Mn3V2O8 in Cmce, orthorhombic was studied in Boltzmann equation in r²SCAN+U (remark: without scattering by spins), where its ratio of the largest to the smallest principal lattice thermal conductivity at 300 K in r2SCAN with a Hubbard U correction equals 1.23, its lowest directional κL at 300 K (r²SCAN+U) equals 3.68 W/m·K and its Tr(κph)/3 at 300 K from the phonon Boltzmann equation at the r2SCAN+U level equals 4.07 W/m·K. La2Zn2O5 in Pnma, orthorhombic was studied in r²SCAN, where its average volume per atom equals 13.9 Å^3/atom. Within r²SCAN, a (210)-oriented A15 Zr3Sn surface is found to have a surface energy per unit area of 1.58 J/m². CaWO4 in I41/a, tetragonal was studied in AMSET without the carriers' screening of phonons (r²SCAN's bands fitted to HSE06's, with spin-orbit coupling), where its electron mobility at 900 K (AMSET) equals 0.0 cm² V⁻¹ s⁻¹, its peak n-type thermoelectric power factor S²σ at 900 K from AMSET equals 1.2 μW/(cm K²), its AMSET-predicted Seebeck coefficient α at 900 K for 10¹⁹ cm⁻³ electron doping equals -592 μV/K, its peak dimensionless figure of merit for electron carriers at 900 K with an assumed phonon thermal conductivity κph equals 0.11, its electron drift mobility along the second-best axis at T = 900 K from AMSET equals 0.0 cm² V⁻¹ s⁻¹ and its inverse electron lifetime due to polar phonons in the impurity-free crystal at 900 K equals 1109.0 per ps. SrAu8Bi3 in R3m, rhombohedral was studied in r²SCAN+rVV10, where its compression modulus equals 104 GPa. The (100) surface of Ca3Ni4Si4 in I-43m (no spin) was studied in r²SCAN, where its surface energy per unit area equals 1.36 J/m². Within a fit to the RPA's screening (on r²SCAN's bands), cristobalite-like GeSe2 in I-42d, tetragonal is found to have a range-separation parameter of 1.18 Å⁻¹. Within r²SCAN+rVV10, a (20-1)-oriented AuNb2Se6 surface in C2/m, monoclinic is found to have a surface energy per unit area of 0.20 J/m². CaPo in Fm-3m was studied in HSE, where its calculated direct band gap equals 2.41 eV, its ρ_calc equals 5.92 g/cm³ and its ΔE vs. competing phases equals -453 meV atom⁻¹. When it is measured, the density is 6.04 g/cm³ (halite type). Within AMSET (on r²SCAN's bands), Cd2SnO4 in Pbam, orthorhombic is found to have an electron mobility in the photodiode of 286.9 cm² V⁻¹ s⁻¹ and a hole drift mobility in the photodiode of 6.1 cm² V⁻¹ s⁻¹. Within r²SCAN, Y6BeSe5 in C2/m, monoclinic is found to have a ρ_calc of 5.41 g/cm³, a ΔE vs. competing phases of -23 meV atom⁻¹, an atomization energy per atom of 5.18 eV atom⁻¹ and a DOS at the Fermi level of 0.33 per eV per atom. La3Ni2B2N3 in I4/mmm, tetragonal was studied in r²SCAN, where its average volume per atom equals 14.1 Å^3/atom. Experiment gives it a volume of 14.30 Å³/atom (diffraction). AgAuZn2 in Fm-3m, cubic (wavelength: 633, thickness: 10) was studied in r²SCAN, for the best-conducting or the mean polarisation (remark: above a zero of ε1 at 6.75 eV that is too damped to count), where its lowest plasmon energy for the electric field along the most conductive direction or averaged over directions equals 11.38 eV. Ir4Cu2B3 in Amm2, orthorhombic was studied in r²SCAN, where its compression modulus equals 267 GPa. Within evGW0, SrCd2O3 in Immm, orthorhombic is found to have a calculated Eg of 1.57 eV. Within r²SCAN, B2 MnNi in Pm-3m is found to have a ρ_calc of 7.57 g/cm³, a ΔE vs. competing phases of -65 meV atom⁻¹, an atomization energy per atom of 4.22 eV atom⁻¹ and a DOS at the Fermi level of 0.49 per eV per atom.